- orthorhombic Rh3GeBi2 (No. 36), (100)-oriented surface, film thickness 11.6 Å: DFT-HSE06 (remark: doubtful: it includes the strain energy of another functional's geometry) E_surf 0.83 J/m2
- orthorhombic mercury(II) selenide (HgSe) (No. 62), freestanding sheet, 2-layer: HISS computed band gap Eg 1.58 eV; vs experimental value: bulk HgSe (F-43m): band gap = 0.0 eV (zero-gap material)
- Ba5Nb4O15 (P-3m1): DFT-PBEsol average electron effective mass 0.90 m₀
- tetragonal Ta2Mo3 (No. 123): EAM (force field) (remark: without LO-TO splitting) top zone-centre optical mode 226 cm^-1
- monoclinic Hf2SeSTe2 (No. 12): r²SCAN+D3(BJ) volume 27.4 Å³/atom
- rhombohedral ZnBi2MnO6 (No. 146), Cd replacing Zn, substituted fraction x = 1/4: DFT-HSE06 energy of substitution 1.19 eV
- monoclinic AgGa2Al3 (No. 12): DFT (LDA) (remark: doubtful: it includes the strain energy of another functional's geometry) formation energy 0.00 eV atom⁻¹
- monoclinic InGa2Al3P6 (No. 5), (100)-oriented surface, film thickness 5.9 Å: PET-OMAD-S (machine-learned potential) E_surf 0.95 J/m2
- YAuO2 (P63/mmc), (10-10) surface, 6.1 Å film: DFT-r2SCAN computed Eg^dir 3.311 eV
- monoclinic Be5Zn5S8Te2 (No. 8), neutral Zn on the Be site (site 3 of 5), 40-atom supercell, referenced to the pure elements: r²SCAN+SOC (remark: doubtful: it includes the strain energy of another functional's geometry) defect formation enthalpy ΔHf 0.27 eV
- TaW2N3 (P3m1), O substituting for N (site 3 of 6), 1 in 24: DFT-PBEsol lattice parameter a 2.958 Å, cell length c 18.92 Å, mean dopant–neighbour distance over the 4 closest atoms 2.119 Å, relative change in mean atomic volume -0.127 %
- cubic SrAu4Sn (No. 216), Ba replacing Sr, substituted fraction x = 1/4: AM05 (remark: doubtful: it includes the strain energy of another functional's geometry) energy of substitution 0.30 eV
- tetragonal Zr5Te4 (No. 87), Sb replacing Zr (12-fold site), substituted fraction x = 1/15: DFT-r2SCAN DOS near EF (about ±0.4 eV) 0.556 states/eV per atom
- tetragonal LaTaGe (No. 129), (100)-oriented surface, film thickness 6.1 Å: DFT-r2SCAN E_surf 1.61 J/m2
- monoclinic Hf8C3N2 (No. 12): rev-vdW-DF2 DOS near EF (about ±0.4 eV) 0.390 states/eV per atom
- CuCrO2 (Cmcm), Cd substituting for Cu, 1 in 8: DFT-r2SCAN (remark: doubtful) total magnetic moment per cell 0.036 μ_B, largest atomic spin magnetic moment 2.656 μ_B
- tetragonal Pd4Cu5 (No. 139): SOGGA DOS near EF (about ±0.2 eV) 0.564 states/eV per atom
- orthorhombic copper divanadate (Cu2V2O7) (No. 43): DFT-HSE06 (remark: not the ground state) computed band gap Eg 3.11 eV; vs experimental value: band gap = 2.13 eV (powder, diffuse reflectance)
- monoclinic MgZn3STe3 (No. 6), P replacing Te (next to 2 Mg and 2 Zn), substituted fraction x = 1/12: DFT-HSE06 (remark: doubtful: the k-mesh, or the interpolation on it, may be too coarse) computed widest band gap in the vicinity of the Fermi level 1.438 eV
- tetragonal Cs2IrClBr5 (No. 107), (100)-oriented surface, film thickness 14.7 Å: BEEF-vdW DOS near EF (about ±0.2 eV) 0.820 states/eV per atom, spin polarization around the Fermi energy -86.29 %, largest atomic spin magnetic moment 0.639 μ_B
- tetragonal Zr2CoNiBi2 (No. 115): DFT-r2SCAN volume 20.0 Å³/atom
- tetragonal SrPdNiSb2 (No. 129), (100)-oriented surface, film thickness 4.5 Å: DFT-PBEsol E_surf 0.75 J/m2
- Y3Au5 (P-62m), (10-10) surface, 12.6 Å film: DFT-r2SCAN work function φ 3.46 eV
- monoclinic BaAgBiS3 (No. 11): HSE12 computed Eg^dir 2.178 eV
- L12 FePd3 (No. 221): GAM net spin moment 1.08 μ_B/atom; vs experimental value: saturation moment per atom = 1.1 μB (Cu3Au type, atomically ordered, low temperature)
- cubic Ba2CoTaO6 (No. 225), W replacing Ta, substituted fraction x = 1/4: DFT-PBEsol energy of substitution 2.56 eV
- cubic niobium(II) oxide (NbO) (No. 221), P replacing O, P doping level: 8.33%: PBEsol+DMFT largest local d moment surviving at long times in the paramagnet 0.133 μ_B, largest instantaneous d-shell magnetic moment 1.637 μ_B
- UB12 (Fm-3m), (001) surface, 7.4 Å film: r²SCAN+rVV10 DOS near EF (about ±0.2 eV) 0.536 states/eV per atom
- Pt3Ag5 (Cmmm): SevenNet-l3i5 (machine-learned potential) volume 17.1 Å³/atom
- hexagonal Zr3Ir2PdAl3 (No. 189), (10-10)-oriented surface, film thickness 12.3 Å: DFT-PBEsol work function φ 4.03 eV
- epsilon-tantalum(III) nitride (No. 189), (10-10)-oriented surface, film thickness 16.5 Å: DFT-r2SCAN work function φ 4.58 eV; vs experimental value: TaN (phase not stated): work function = 4.3 eV (film, approximate, gate metal)
- orthorhombic vanadium(IV) oxide (VO2) (No. 63): HSEsol net spin moment 0.33 μ_B/atom